Simulation summary

Formula  Space group  Case  experimental value  Method  Remark  Result
NbWGe2Si2  P4mm  -  -  r²SCAN+D3(BJ)  -  density of states within about 0.4 eV of the Fermi level 0.244 states/eV per atom
Cs2AgAuCl2Br4  I4/mmm  S substituting for Cl, 1 in 8  -  GGA-PBEsol  doubtful: the moment doesn't fit the electron count, so bands are partly filled on this k-mesh  net spin moment of the cell 0.500 μB; largest spin moment on one atom 0.346 μB
Ta2VRu5  No. 55  Ti substituting for vanadium, site fraction 1/4  -  PET-MAD-S 1.6 (machine-learned potential)  -  substitution energy -0.74 eV
Co3Si  No. 225  Al substituting for Si, site fraction 1/8  -  HSE  -  substitution energy -2.07 eV
SnGe2Si9  No. 8  Pb substituting for Sn, site fraction 1/4  -  r²SCAN  -  lattice constant a 17.22 Å; lattice constant b 3.939 Å; lattice constant c 7.881 Å; mean distance from the doped site to its 4 nearest neighbours 2.591 Å; change in volume per atom 0.302 %
Ti2Pt9Zn  No. 123  -  -  mBEEF  -  density of states within about 0.4 eV of the Fermi level 0.483 states/eV per atom
ordered GaTe0.5Se0.5  No. 2  Cd substituting for Ga (site 3 of 4), site fraction 1/16  GaTe0.5Se0.5 (alloy, monoclinic, C2/m): band gap = 1.8 eV (nanostructure, photoluminescence)  r²SCAN+D3(BJ)  doubtful: the moment doesn't fit the electron count, so bands are partly filled on this k-mesh  calculated widest gap near the Fermi level 0.535 eV; calculated gap between filled and empty levels 0.000 eV
MgZn4Se5  I-4  (100) surface, 9.0 Å film  -  HSE  -  calculated smallest direct gap 2.224 eV
Ga6Al2N5As3  No. 1  neutral Al vacancy (next to 2 N), 32 atoms per supercell  -  HSE12s  -  density of states within about 0.4 eV of the Fermi level 0.085 states/eV per atom
(100)-oriented tetragonal CsAuBr3 perovskite surface  -  15.3 Å slab  -  WC  doubtful: it includes the strain energy of another functional's geometry  surface energy 0.16 J/m²
AuAlS2  R-3m  neutral Au vacancy, 64-atom cell, from the pure elements  -  MS1  doubtful: it includes the strain energy of another functional's geometry  defect formation energy 1.08 eV
Nb8Pd  No. 139  neutral H interstitial defect, 27 atoms per supercell  -  r²SCAN+rVV10  -  density of states within about 0.4 eV of the Fermi level 0.813 states/eV per atom
(100)-oriented Hf4Fe surface  No. 87  11.5 Å slab  -  r²SCAN  -  work function 3.65 eV
(10-10)-oriented LaPdAg2In4 surface  No. 166  4.0 Å slab  -  GGA-PBEsol  -  surface energy 1.01 J/m²
Cu2ZnGeTe4  No. 121  Si substituting for Te, site fraction 1/16  -  r²SCAN  -  substitution energy 1.83 eV
perovskite YGaO3  Pnma  -  -  LAK  doubtful: it includes the strain energy of another functional's geometry  energy of formation -3.06 eV per atom
Sr2YAsO6  No. 148  neutral Sr vacancy, 30 atoms per supercell  -  r²SCAN  -  calculated widest gap near the Fermi level 4.250 eV; calculated gap between filled and empty levels 0.000 eV
(101)-oriented CaZn4Al2 surface  No. 139  4.1 Å slab  -  vdW-DF3-opt2  doubtful: it includes the strain energy of another functional's geometry  surface energy 0.99 J/m²
NbAsSe5  P21/m  sheet, 1 layer  -  rev-vdW-DF2  doubtful: it includes the strain energy of another functional's geometry  energy of formation -0.34 eV per atom
Ta4AlC3  No. 194  Fe substituting for Ta (3-fold site), doped with 4.17% iron  -  MVS  -  density of states within about 0.4 eV of the Fermi level 0.294 states/eV per atom
Nb3MoS7Se  R3m  neutral S vacancy (site 4 of 7), 36-atom cell  -  r²SCAN+SOC  -  density of states within about 0.4 eV of the Fermi level 0.493 states/eV per atom
LiZnCl3  No. 36  free-standing 2D crystal, 2-layer stack  -  r²SCAN+D3(BJ)  -  cleavage energy 0.21 J/m²
Mg2Pb5S5Se2  Cm  neutral S vacancy (site 3 of 5), 42-atom cell, from the pure elements  -  PET-OMat-S (machine-learned potential)  -  defect formation energy 1.99 eV
Li2MgBr4  No. 65  I substituting for Br (5-fold site), doped with 6.25% iodine  -  HSE  -  calculated widest gap near the Fermi level 5.420 eV; calculated gap between filled and empty levels 5.420 eV
AgNCO  No. 11  W substituting for Ag, site fraction 1/8  -  r²SCAN+D3(BJ)-ATM  -  net spin moment of the cell 5 μB; largest spin moment on one atom 2.213 μB
beta-Nb2C  -  -  -  SCAN+rVV10  -  density of states within about 0.4 eV of the Fermi level 0.435 states/eV per atom
LaIr2Al2  P4/nmm  -  -  GGA-PBEsol  -  energy of formation -0.83 eV per atom
V4Pd  No. 69  -  -  GGA-PBEsol  without LO-TO splitting  top optical phonon 269 cm⁻¹
Sn2PN3  P21  -  -  GGA-PBEsol  -  volume 13.6 Å³ per atom
(100)-oriented MnGaGe surface  No. 139  7.8 Å slab  -  r²SCAN  -  work function 4.49 eV
HfTaNb2C4  No. 160  -  -  SCAN+rVV10  -  density of states within about 0.4 eV of the Fermi level 0.299 states/eV per atom
Sr2CoReO6  P21/c  (010) surface, 5.5 Å film  -  r²SCAN+rVV10  not the ground state  net moment 0.40 μB per atom